Task: estimate the DFT-PBEsol result for Bi-site Ge (Ge_Bi) in monoclinic Ba2 Bi1 Lu1 O6 (C2/m) (substituted fraction x = 1/4).
Answer: calculated largest energy gap near the Fermi level 1.797 eV and calculated HOMO-LUMO energy gap ΔEHL 0.000 eV

Q: What does DFT-HSE06 give for SrCl4 (P-1)?
A: The calculated largest energy gap near the Fermi level is 4.114 eV and the calculated HOMO-LUMO energy gap ΔEHL is 4.114 eV.

Q: What does DD-RSH-CAM give for monoclinic N2 Sc1 Y1 (C2/m)?
A: The calculated largest energy gap near the Fermi level is 1.107 eV and the calculated HOMO-LUMO energy gap ΔEHL is 1.107 eV.

Task: estimate the DD-r2SCANH result for Cu-site Co (Co_Cu) in triclinic Ba1 Bi1 Cu1 Se3 (P-1) (substituted fraction x = 1/6).
Answer: calculated largest energy gap near the Fermi level 1.206 eV, calculated HOMO-LUMO energy gap ΔEHL 1.206 eV, net magnetic moment of the simulation cell (spin only) 2 μ_B and largest local magnetic moment (spin contribution) 1.926 μ_B

Q: What does DFT-HSE06 give for a neutral native S interstitial (S_i) in orthorhombic Hg1 S1 Te1 Zn1 (I212121) (32-atom simulation cell)?
A: The calculated largest energy gap near the Fermi level is 1.270 eV and the calculated HOMO-LUMO energy gap ΔEHL is 1.270 eV.

Task: estimate the DFT-r2SCAN result for monoclinic ZrMo2O8 (C2/c).
Answer: calculated largest energy gap near the Fermi level 3.321 eV and calculated HOMO-LUMO energy gap ΔEHL 3.321 eV

Task: estimate the HSE06+D3(BJ) result for a neutral vacant S site (Va_S) (site 6 of 10) in rhombohedral Mo1 S10 W4 (R3m) (45-atom simulation cell) (remark: doubtful).
Answer: calculated largest energy gap near the Fermi level 0.561 eV

Task: estimate the HSE06+D3(BJ) result for Te-site As (As_Te) (site 5 of 5) in monoclinic Bi2 S1 Sb2 Te5 (Cm) (substituted fraction x = 1/15).
Answer: calculated largest energy gap near the Fermi level 0.468 eV and calculated HOMO-LUMO energy gap ΔEHL 0.000 eV

Task: estimate the B3PW91 result for monoclinic Mg1 Sn4 Te5 (C2/m) (remark: doubtful).
Answer: calculated largest energy gap near the Fermi level 0.686 eV and calculated HOMO-LUMO energy gap ΔEHL 0.686 eV

Q: What does HISS give for Ca-site Lu (Lu_Ca) in monoclinic Ca1 O4 W1 (C2/c) (substituted fraction x = 1/4)?
A: The calculated largest energy gap near the Fermi level is 3.585 eV, the calculated HOMO-LUMO energy gap ΔEHL is 1.897 eV and the net magnetic moment of the simulation cell (spin only) is 1 μ_B.

Q: What does DFT-HSE06 give for Cd-site Au (Au_Cd) in orthorhombic Cd2 Se3 Zn1 (Imm2) (substituted fraction x = 1/10)?
A: The calculated largest energy gap near the Fermi level is 1.280 eV and the calculated HOMO-LUMO energy gap ΔEHL is 0.000 eV.
Experiment gives undoped Cd2 Se3 Zn1 (alloy, P63mc) a band gap of 1.99 eV (295 K, photoluminescence).

Q: What does BLYP give for Mg-site Ti (Ti_Mg) in tetragonal Ge1 Mg2 O4 (I41/amd) (substituted fraction x = 1/8) (remark: doubtful: the moment doesn't fit the electron count, so bands are partly filled on this k-mesh)?
A: The calculated largest energy gap near the Fermi level is 2.782 eV and the calculated HOMO-LUMO energy gap ΔEHL is 0.000 eV.
When Ge1 Mg2 O4 (spinel, Fd-3m) is measured, the optical gap is 5.1 eV (film, spectroscopic ellipsometry).

Task: estimate the HSE06+D3(BJ) result for a neutral vacant Pt site (Va_Pt) (site 3 of 3) in trigonal Pt5 S4 Se6 (P-3m1) (60-atom simulation cell).
Answer: calculated largest energy gap near the Fermi level 0.251 eV and calculated HOMO-LUMO energy gap ΔEHL 0.251 eV

Q: What does DFT-HSE06 give for O-site P (P_O) (site 15 of 15) in orthorhombic Al10 Ge2 O19 (Cmc21) (substituted fraction x = 1/38)?
A: The calculated largest energy gap near the Fermi level is 1.680 eV and the largest local magnetic moment (spin contribution) is 0.401 μ_B.

Q: What does evGW@r2SCAN give for tetragonal Ca1 F4 Pd1 (I4/mcm) (remark: doubtful)?
A: The calculated largest energy gap near the Fermi level is 6.192 eV.

Task: estimate the DFT-HSE06 result for a neutral Hg vacancy in Ag2HgGeTe4 (I-4) (32-atom cell).
Answer: calculated largest energy gap near the Fermi level 0.705 eV and calculated HOMO-LUMO energy gap ΔEHL 0.000 eV

Q: What does DFT-HSE06 give for Ge-site As (As_Ge) in monoclinic Ge1 I2 Sr4 Te1 (P2/m) (substituted fraction x = 1/4)?
A: The calculated largest energy gap near the Fermi level is 0.689 eV and the calculated HOMO-LUMO energy gap ΔEHL is 0.000 eV.

Task: estimate the HSEsol result for Ni substituting for Si in orthorhombic BeSiN2 (Pna21) (1 in 8).
Answer: calculated largest energy gap near the Fermi level 3.296 eV, calculated HOMO-LUMO energy gap ΔEHL 1.062 eV, net magnetic moment of the simulation cell (spin only) 2 μ_B and largest local magnetic moment (spin contribution) 1.376 μ_B

Task: estimate the DFT-HSE06 result for Zn-site Li (Li_Zn) (site 2 of 4) in triclinic Cd2 S1 Te5 Zn4 (P1) (substituted fraction x = 1/8).
Answer: calculated largest energy gap near the Fermi level 1.812 eV and calculated HOMO-LUMO energy gap ΔEHL 0.000 eV

Task: estimate the B3LYP result for orthorhombic As3 Ga5 In1 Sb3 (Pmm2).
Answer: calculated largest energy gap near the Fermi level 0.632 eV and calculated HOMO-LUMO energy gap ΔEHL 0.632 eV

Task: estimate the optB88-vdW result for Ge substituting for Si (site 1 of 2) in coesite (SiO2) (C2/c) (1 in 8).
Answer: calculated largest energy gap near the Fermi level 4.793 eV and calculated HOMO-LUMO energy gap ΔEHL 4.793 eV
When undoped SiO2 (phase not stated) is measured, the band gap is 9.0 eV (300 K).

Q: What does vdW-DF-cx give for 3R-CuGaO2?
A: The calculated largest energy gap near the Fermi level is 0.832 eV and the calculated HOMO-LUMO energy gap ΔEHL is 0.832 eV.
Experimentally, it has a band gap of 2.55 eV (powder, optical absorption).

Task: estimate the B3PW91 result for Se-site Bi (Bi_Se) in rhombohedral Be1 Se1 Te1 Zn1 (R3m) (substituted fraction x = 1/7).
Answer: calculated largest energy gap near the Fermi level 1.257 eV, net magnetic moment of the simulation cell (spin only) 1 μ_B and largest local magnetic moment (spin contribution) 0.243 μ_B

Q: What does DFT-HSE06 give for a neutral O vacancy (3-fold site) in Sc3AlO6 (C2/m) (40-atom cell)?
A: The calculated largest energy gap near the Fermi level is 3.495 eV and the calculated HOMO-LUMO energy gap ΔEHL is 1.531 eV.

Task: estimate the r2SCAN+rVV10 result for Pb-site Sn (Sn_Pb) in rhombohedral H6 K2 O6 Pb1 (R-3) (substituted fraction x = 1/4).
Answer: calculated largest energy gap near the Fermi level 3.007 eV and calculated HOMO-LUMO energy gap ΔEHL 3.007 eV

Q: What does revTPSS give for Pb-site Ge (Ge_Pb) (next to 6 S) in rhombohedral Mg1 Pb3 S2 Se2 (R3m) (substituted fraction x = 1/12)?
A: The calculated largest energy gap near the Fermi level is 0.386 eV and the calculated HOMO-LUMO energy gap ΔEHL is 0.386 eV.

Task: estimate the DD-PBE0 result for Tl-site Ge (Ge_Tl) in rhombohedral Ag1 Cl6 Li2 Tl1 (R3) (substituted fraction x = 1/4).
Answer: calculated largest energy gap near the Fermi level 2.469 eV, net magnetic moment of the simulation cell (spin only) 1 μ_B and largest local magnetic moment (spin contribution) 0.271 μ_B

Task: estimate the DFT-HSE06 result for a neutral Sn vacancy in Sn2Si5CGe6 (P1) (42-atom cell).
Answer: calculated largest energy gap near the Fermi level 0.469 eV and calculated HOMO-LUMO energy gap ΔEHL 0.000 eV

Task: estimate the DFT-r2SCAN result for Rb-site Cs (Cs_Rb) (site 2 of 2) in monoclinic Rb2 S4 Sn1 Th1 (P2/m) (substituted fraction x = 1/8).
Answer: calculated largest energy gap near the Fermi level 1.699 eV and calculated HOMO-LUMO energy gap ΔEHL 1.699 eV

Q: What does r2SCAN+D3(BJ) give for Zn-site Hg (Hg_Zn) (site 1 of 2) in rhombohedral Cd1 S3 Zn2 (R3m) (substituted fraction x = 1/8)?
A: The calculated largest energy gap near the Fermi level is 1.821 eV and the calculated HOMO-LUMO energy gap ΔEHL is 1.821 eV.

Q: What does DFT-HSE06 give for a neutral vacant Ca site (Va_Ca) in orthorhombic Ca2 O4 Pt1 (Cmmm) (28-atom simulation cell)?
A: The calculated largest energy gap near the Fermi level is 1.760 eV, the calculated HOMO-LUMO energy gap ΔEHL is 0.413 eV, the net magnetic moment of the simulation cell (spin only) is 2 μ_B and the largest local magnetic moment (spin contribution) is 0.286 μ_B.

Task: estimate the GW (G0W0@HSE06) result for ilmenite-type MgGeO3 (R-3).
Answer: calculated largest energy gap near the Fermi level 7.206 eV and calculated HOMO-LUMO energy gap ΔEHL 7.206 eV
In experiments on MgGeO3 (Pbca), the optical gap is 5.68 eV (polycrystal, 295 K, diffuse reflectance).